Within HSE06, ordered Mg0.8Zn0.2S (I4/m) is found to have a calculated band gap of 2.94 eV.
Within HSE06, SnInZnN3 (Cc) is found to have a calculated band gap of 1.06 eV.
Within HSE06, Be4Hg15GdAsSe19 (P1) is found to have a calculated band gap of 0.91 eV.
Within evGW0, Nb4Mg3O12F2 (C2/c) is found to have a calculated band gap of 5.96 eV.
Ru2Ba5O9Cl2 (P63/mmc) was studied in r2SCAN+rVV10, where its calculated band gap equals 1.49 eV.
Within HSE06, Ca8As2S5 (C2/m) is found to have a calculated band gap of 0.87 eV.
Within HSE06, (AsF5)15(COF4) (Cm) is found to have a calculated band gap of 5.75 eV.
Within r²SCAN, LiAlSi2As4 (Pna21) is found to have a calculated band gap of 1.14 eV.
Si2C2H (P-3m1) was studied in HSE06, where its calculated band gap equals 2.55 eV.
PdMgTeO6 (Pnc2) was studied in r²SCAN, where its calculated band gap equals 0.98 eV.
KBaHgS2F (Pmmn) was studied in G0W0 with spin-orbit coupling, where its calculated band gap equals 2.60 eV.
PtSeO3 (C2/m) was studied in HSE06+D3, where its calculated band gap equals 2.53 eV.
Within HSE06, yttrium gallium garnet (Y3Ga5O12) (Ia-3d) is found to have a calculated band gap of 5.36 eV. Experiment gives it an optical gap of 5.5 eV (295 K, absorption onset).
Within HSE06, MoKN2 (C2/c) is found to have a calculated band gap of 0.56 eV.
Within HSE06, Sc2S3 (Fddd) is found to have a calculated band gap of 1.99 eV. In the lab, it shows a band gap of 2.78 eV.
ordered Sn0.125Ge0.75Si0.125 (I-4) was studied in HSE06, where its calculated band gap equals 0.70 eV.
UDyO4 (I41/amd) was studied in r²SCAN (remark: 4f levels left out), where its calculated band gap equals 0.18 eV.
Within HSE06, LiLa3MgO6 (R-3c) is found to have a calculated band gap of 5.28 eV.
CdPbCaF6 (P4/nmm) was studied in G0W0 with spin-orbit coupling, where its calculated band gap equals 5.71 eV.
Sn6Al3PtPd5Ni3Hf9Li3 (Cm) was studied in HSE06, where its calculated band gap equals 0.76 eV.
CsZn4As3 (P4/mmm) was studied in r2SCAN+rVV10, where its calculated band gap equals 0.21 eV.
Within r²SCAN, TaGaZn2N4 (Pmn21) is found to have a calculated band gap of 3.00 eV.
Rb12K12AgO6Cl11 (C2) was studied in an optimally tuned hybrid with spin-orbit coupling, where its calculated band gap equals 3.96 eV.
Within r²SCAN, Ba4O3 (Cmcm) is found to have a calculated band gap of 0.00 eV.